Calculated properties

Crystal	Symmetry	System	experiment	Functional	Remark	ω<sub>max</sub>(Γ) [cm^-1]
RuAl	P-6m2	-	-	GGA-PBE	without LO-TO splitting	377
RuWCrN<sub>3</sub>	P3m1	-	-	MACE-MPA-0 (machine-learned potential)	without LO-TO splitting	570
SrAl<sub>2</sub>SnO<sub>6</sub>	R32	-	-	MACE-MPA-0 (machine-learned potential)	without LO-TO splitting	753
ordered Ge<sub>0.25</sub>Si<sub>0.75</sub>	C2	(001) biaxial strain, ε = -3%	Ge0.25Si0.75 (diamond-type random alloy, Fd-3m): highest zone-centre phonon 502 cm⁻¹ (film, 300 K, Raman scattering)	Tersoff (force field)	without LO-TO splitting	593
ZrTa<sub>2</sub>	I4/mmm	-	-	PET-MAD-S 1.6 (machine-learned potential)	without LO-TO splitting	143
Ag<sub>2</sub>I<sub>3</sub>	R-3c	-	-	PET-OMAD-S (machine-learned potential)	without LO-TO splitting	132
SiC<sub>7</sub>	P-43m	under biaxial strain of +2% in the (001) plane, other dimensions fixed	-	GGA-PBE	without LO-TO splitting	1171
ordered In<sub>0.4</sub>Ga<sub>0.4</sub>Al<sub>0.2</sub>Sb	R3m	under biaxial strain of +1.5% in the (0001) plane, other dimensions fixed	-	MACE-MPA-0+D3(BJ) (machine-learned potential)	without LO-TO splitting	283
BN	P-6m2	(0001) biaxial strain, ε = -1.6%	unstrained BN (hexagonal, P63/mmc): highest zone-centre phonon 1370 cm⁻¹ (Lorentz oscillator parameters from literature infrared data)	DFT-LDA	without LO-TO splitting	1488
In<sub>2</sub>AlNSb<sub>2</sub>	P3m1	-	-	PBE+D4	without LO-TO splitting	664
LiAlGe	F-43m	-	-	MACE-MPA-0 (machine-learned potential)	without LO-TO splitting	310
RbAu	Pm-3m	-	-	PET-OMAD-S (machine-learned potential)	without LO-TO splitting	73
CdSnSSe	P4/mmm	-	-	PET-MAD-S 1.6 (machine-learned potential)	without LO-TO splitting	130
Ba<sub>4</sub>PbHf<sub>5</sub>O<sub>15</sub>	P4/mmm	-	-	MACE-MPA-0 (machine-learned potential)	without LO-TO splitting	740
MgPb	Pmma	-	-	MACE-MPA-0 (machine-learned potential)	doubtful; without LO-TO splitting	156
LaBiAl<sub>2</sub>O<sub>6</sub>	R32	-	-	DFT-LDA	without LO-TO splitting	758
4H-Ge	-	(0001) biaxial strain, ε = -1.5%	unstrained Ge (diamond cubic, Fd-3m): highest zone-centre phonon 300.5 cm⁻¹ (300 K, micro-Raman spectroscopy)	PET-OMAD-S (machine-learned potential)	without LO-TO splitting	292
MoGeO4	I-4m2	at 6 GPa	-	GGA-PBEsol	without LO-TO splitting	746
BaSrMg4Sb4	P-3m1	on the lattice of BaSrMg4Bi4	-	PET-MAD-S 1.6 (machine-learned potential)	without LO-TO splitting	250
AuCu3-type YSn<sub>3</sub>	Pm-3m	[111] axis strained uniaxially by -1.2%	-	CHGNet 0.3.0 (machine-learned potential)	without LO-TO splitting	61
Pt<sub>5</sub>InAs	P4/mmm	-	-	GGA-PBE	without LO-TO splitting	224
CoAuSn<sub>8</sub>	C222	-	-	PET-OMat-S (machine-learned potential)	without LO-TO splitting	184
tetragonal PbTiO<sub>3</sub>	P4mm	(001) biaxial strain, ε = +1%	unstrained PbTiO3 (tetragonal perovskite, P4mm): highest zone-centre phonon 626.8 cm⁻¹ (ceramic, 300 K, unpolarised Raman)	GGA-PBE	without LO-TO splitting	745
CdGa<sub>2</sub>SnO<sub>6</sub>	P-6m2	-	-	SevenNet-l3i5 (machine-learned potential)	without LO-TO splitting	634
Ga2TeS	P4/mmm	-	-	GGA-PBEsol	without LO-TO splitting	196
ordered Ge<sub>0.5</sub>Si<sub>0.5</sub>O<sub>2</sub>	Cmmm	[100] axis strained uniaxially by +2.4%	-	r²SCAN	without LO-TO splitting	888
Pb<sub>2</sub>HfSnO<sub>6</sub>	Pmm2	-	-	MACE-MPA-0 (machine-learned potential)	without LO-TO splitting	678
NaCl-type ScAs	-	-	-	r²SCAN	without LO-TO splitting	232
ilmenite NaSbO<sub>3</sub>	R-3	(0001) biaxial strain, ε = +1.2%	-	GGA-PBE	without LO-TO splitting	611
Cd4SSeTe2	R3m	-	-	PET-OMat-S+D3(BJ) (machine-learned potential)	without LO-TO splitting	262
ordered Ca<sub>0.5</sub>Sr<sub>0.5</sub>HfO<sub>3</sub>	Amm2	-	-	MACE-MPA-0 (machine-learned potential)	without LO-TO splitting	804
WGeSi	I4mm	-	-	r²SCAN	without LO-TO splitting	374